Calculated properties

In experiments on Ni (Fm-3m), the C12 is 150.8 GPa (fcc, 0 K), the C44 is 118.5 GPa (single crystal, magnetically saturated) and the ordered moment is 0.62 μB (for Ni, neutron scattering).
Task: estimate the PBEsol result for fcc nickel.
Answer: elastic constant C12 182.7 GPa, elastic constant C44 146.0 GPa and largest spin moment on one atom 0.591 μB